First-principles data

compound  space group  system  measured  method  remark  volume [Å³/atom]
monoclinic Sr2MnWO6  P21/c, #14  -  volume 12.92 Å³/atom (diffraction)  PBEsol  not the ground state  13
tetragonal FePt4Zn  P4/mmm, #123  biaxially strained by -1.5% in the (001) plane  -  PET-OMat-S (machine-learned potential)  -  15
Zr5TaRu8Ga2  P2/m  -  -  HSE06  -  16
tetragonal HfRu5Al4  P4/mmm, #123  under an applied pressure of 5 GPa  -  PBEsol  -  14
rhombohedral KAsSeTe  R3m, #160  -  -  PBEsol  -  28
PtAg6  R-3m  at 10 GPa  -  GFN1-xTB (tight binding)  -  17
chalcopyrite ZnSnAs2  I-42d, #122  biaxially strained by -0.75% in the (001) plane  unstrained ZnSnAs2 (I-42d): volume 25.04 Å³/atom (diffraction)  PBEsol  -  25
monoclinic HfSn2PtSe8  P2/m, #10  -  -  HSE06+D3  -  26